Calculated properties

MnFe8Co3Pd4 in P4mm, No. 99 was studied in PBEsol, where its cell length a equals 2.676 Å, its cell parameter along the c axis equals 26.87 Å, its density ρ equals 9.529 g/cc and its avg. NN distance rNN equals 2.488 Å. Within HSE06+D3, C4H4O2 in P2_1, No. 4 (+2% biaxial strain in the (001) plane) is found to have a cell length a of 3.934 Å, a b lattice parameter of 7.206 Å, a cell parameter along the c axis of 7.487 Å, a density ρ of 1.342 g/cc, an avg. NN distance rNN of 1.124 Å and a shortest center-to-vertex distance in the C coordination polyhedron of 1.091 Å. As measured, C4H4O2 (P21) has a = 7.887, b = 7.121, c = 3.937 Å (single crystal, single-crystal X-ray diffraction, on the paper's own axes).